First-principles data

GW (G0W0 from PBE) gives OsGe in P213 (+1.6% biaxial strain in the (111) plane, other dimensions held) (remark: doubtful: the step to a band edge, which was taken from another method's bands, may not hold here) a calculated electronic band gap of 0.62 eV.
PET-OMat-S (machine-learned potential) gives PbSnS$_{2}$ in P4/mmm (in the unit cell of PbSnSe$_{2}$) an isotropic shear modulus μ (Hill approximation) of 22.69 GPa, a VRH-averaged elastic modulus E of 56.00 GPa, an elastic constant C$_{11}$ of 63.80 GPa, an elastic constant C$_{12}$ of 27.03 GPa, an elastic constant C$_{13}$ of 14.37 GPa and an elastic constant C$_{33}$ of 76.50 GPa.
r²SCANh gives GaS in R$\bar{3}$m ((0001)-plane biaxial strain: -2.4%) a calculated minimum direct band gap of 3.079 eV. In experiments on GaS (3-layer polytype, R-3m), the band gap is 2.55 eV (film, room-temperature photoluminescence).
r²SCAN predicts that Cd$_{2}$HgZn$_{3}$S$_{6}$ in P3m1 has a calculated minimum direct band gap of 1.257 eV.
GGA-PBEsol predicts that LaAgOS in P3m1 (uniaxial [1$\bar{1}$00] strain of +3.6%) has a strain energy E$_{s}$ of 3.490 meV atom⁻¹ and a σ$_{uniaxial}$ (tensile > 0) of 1.659 GPa.
DFT-LDA predicts that ordered Ta$_{0.5}$Nb$_{0.5}$P in Pmm2 has a DOS near E$_{F}$ (about ±0.2 eV) of 0.197 states/eV per atom.
GGA-PBEsol gives LuPb$_{2}$TaO$_{6}$ in R3 a formation enthalpy of -2.35 eV/atom.
GGA-PBE predicts that Sn$_{3}$Si$_{2}$C$_{3}$ in Amm2 has an a of 3.422 Å, a cell parameter along the b axis of 6.213 Å, a unit-cell edge length c of 13.95 Å, a density of 5.020 g/cm^3, a nearest-neighbor distance averaged over all atoms of 2.007 Å and a shortest Si–neighbor distance in the first coordination shell of 2.140 Å.
MACE-MPA-0 (machine-learned potential) predicts that rutile FeF2 in P42/mnm (+2% biaxial strain in the (001) plane) has a volume per atom of 13.2 Å³/atom. In experiments on unstrained FeF2 (P42/mnm), the volume is 12.17 Å³/atom (diffraction).
GGA-PBE predicts that Zn$_{3}$PbSn$_{2}$P$_{6}$ in P$\bar{4}$m2 (remark: doubtful: the gap is so narrow that the bands may be crossed or inverted) has a calculated minimum direct band gap of 0.113 eV.
GGA-PBEsol gives HfSi$_{2}$C$_{3}$ in P3m1 a volume per atom of 12.1 Å³/atom.
EAM (force field) gives FePtPdNi in Pmmm ((100)-plane biaxial strain: -2.4%) a volume per atom of 12.8 Å³/atom.
revPBE predicts that CsSnI$_{2}$Br in P4/mmm ((001)-plane biaxial strain: +1.6%) has a lowest optical phonon frequency at Γ (imaginary shown as negative) of -63.45 cm-1.
GGA-PBEsol gives Ru4GeSi in P-6m2 (at 6 GPa) an a of 4.172 Å, a unit-cell edge length c of 5.207 Å, a density of 10.68 g/cm^3 and a nearest-neighbor distance averaged over all atoms of 2.461 Å.
DFT-LDA gives rutile GeO2 in P42/mnm (-1% uniaxial strain along [100]) a volume per atom of 9.0 Å³/atom. In experiments on unstrained GeO2 (P42/mnm), the volume is 9.26 Å³/atom (diffraction).
GGA-PBEsol predicts that τ-AlMn in P4/mmm has a net magnetization of 1.20 μ_B/atom.
GGA-PBEsol predicts that Pt$_{2}$CuAl$_{2}$ in P3m1 has a formation enthalpy of -0.66 eV/atom.
GGA-PBE predicts that Ba$_{4}$FeNiO$_{8}$ in Pc (+2.25% (001) biaxial strain, out-of-plane dimension fixed) (remark: doubtful: the gap is so narrow that the bands may be crossed or inverted) has a calculated electronic band gap of 0.04 eV.
WC gives BiSbSe$_{3}$ in Cc ((100)-plane biaxial strain: +2%) a strain energy E$_{s}$ of 4.783 meV atom⁻¹ and a mean in-plane stress (negative in compression) of 1.383 GPa.
DFT-LDA predicts that Fe$_{9}$Pt$_{2}$Pd in P4/mmm has a formation enthalpy of 0.04 eV/atom.
TASK predicts that rutile (TiO$_{2}$) (pressurized to 12 GPa) (remark: doubtful) has a CBM effective mass of 0.87 m_e. In the lab, TiO2 (anatase, I41/amd) at ambient pressure shows an electron mass of 1 m_e (single crystal).
DFT-LDA gives HfTi3Si4 in Pmm2 (remark: doubtful: it includes the strain energy of another functional's geometry) a formation enthalpy of -0.56 eV/atom.
GGA-PBE predicts that YV$_{4}$Al$_{8}$ in I4/mmm has a largest local magnetic moment (spin contribution) of 0.000 Bohr magnetons.
r²SCAN predicts that ordered Sn$_{0.25}$Si$_{0.75}$C in P$\bar{4}$3m (pressurized to 8 GPa) has a calculated electronic band gap of 2.08 eV.
GGA-PBE gives HfSn$_{3}$O$_{8}$ in Pmm2 (in the unit cell of HfZr$_{3}$O$_{8}$) a CBM effective mass of 0.22 m_e.
GGA-PBEsol gives monoclinic Au1 Br2 Cl1 Cs1 in No. 8 a CBM effective mass of 0.11 m_e.
MACE-MPA-0 (machine-learned potential) gives LaGa$_{6}$ in Pm$\bar{3}$m a volume per atom of 29.5 Å³/atom.
revPBE predicts that TaNiSi in F-43m has a formation enthalpy of -0.32 eV/atom.
GGA-PBEsol gives Al$_{2}$NP in R3m (uniaxial [1$\bar{1}$00] strain of +0.5%) a strain energy E$_{s}$ of 0.089 meV atom⁻¹ and a σ$_{uniaxial}$ (tensile > 0) of 0.444 GPa.
GFN1-xTB (tight binding) predicts that GeSi$_{2}$N$_{4}$ in P2$_{1}$/m (uniaxial ε_[001] = +2.4%, ε$_{⊥}$ = 0) has a CBM effective mass of 0.89 m_e.
PET-MAD-S 1.6 (machine-learned potential) predicts that zinc-blende NbN in F$\bar{4}$3m has a formation enthalpy of -0.89 eV/atom. As measured, NbN (phase not stated) has a formation enthalpy of -56.2 kcal/mol, or -1.22 eV/atom (298 K).
GGA-PBEsol predicts that In$_{6}$AlAs$_{7}$ in Cm (uniaxial [100] strain of +1.6%) has a calculated electronic band gap of 0.00 eV.